DFT results

crystal & space group & case & method & remark & result & measured \\
\hline
GeN8Si5 & Pm & under uniaxial strain of -1.2% in the [010] direction & DFT (PBEsol) & - & hole mass (harmonic mean over directions) 1.150 m_e; energy relative to the unstrained cell 2.377 meV/atom; uniaxial stress, positive in tension -5.797 GPa & - \\
Ge2SSe & P21/m & under uniaxial strain of +0.75% in the [010] direction & GW (G0W0@PBE) & - & theoretical smallest direct gap 1.441 eV & unstrained Ge2SSe (alloy, Pnma): smallest direct gap 1.38 eV (polarised absorption and photoreflectance) \\
O5SbTa & I4mm & - & HSE06@PBE & - & theoretical band gap 3.74 eV & - \\
CuAlCl2Br2 & Cm & -2% uniaxial strain along [010] & DFT-LDA & - & volume 21.8 Å³/atom & - \\
Ag4PSbSr & R3m & - & PET-MAD-S 1.6 (machine-learned potential) & - & volume 21.9 Å³/atom & - \\
CVW & P3m1 & - & SevenNet-l3i5 (machine-learned potential) & - & energy of formation -0.27 eV/atom & - \\
hexagonal diamond Si & P63/mmc & - & DFT (PBEsol) & - & hole mass (harmonic mean over directions) 0.263 m_e & Si (phase not stated): hole mass 0.16 m_e (lowest hole mass) \\
AgCaN2Sc & R3m & - & PET-MAD-S 1.6 (machine-learned potential) & - & volume 14.9 Å³/atom & - \\
K2NiF4-type O4SnSr2 & I4/mmm & under 4 GPa pressure & DFT (PBE) & - & elastic constant C33 252.3 GPa; elastic constant C44 60.90 GPa; Poisson's ratio (Hill average) 0.275; longitudinal speed of sound in a polycrystal 6.205 km/s; transverse speed of sound in a polycrystal 3.459 km/s; elastic Debye temperature 466.3 K & - \\
ZrSiO4 & F-43m & on the lattice of TiSiO4 & PW91 & - & theoretical smallest direct gap 5.082 eV & - \\
Se2Zr & P-3m1 & under uniaxial strain of -2% in the [1-100] direction & DFT-LDA & without LO-TO splitting & top optical phonon 255 cm-1 & - \\
Pb3NAs & Pnma & - & PBE+D3 & doubtful: it includes the strain energy of another functional's geometry & energy of formation 0.37 eV/atom & - \\
NbP2V & Imm2 & (001)-plane biaxial strain: -4.5%, cell clamped out of plane & revTPSS & - & theoretical band gap 0.00 eV & - \\
GeO8Si2Sn & Pmmm & - & HSE06@PBE & - & theoretical smallest direct gap 3.878 eV & - \\
CoFeNi2 & Pmm2 & - & MEAM (force field) & - & bulk modulus 203 GPa & - \\
AlSb & F-43m & - & r2SCAN+rVV10 & - & hole mass (harmonic mean over directions) 0.200 m_e & hole mass 0.4 m_e \\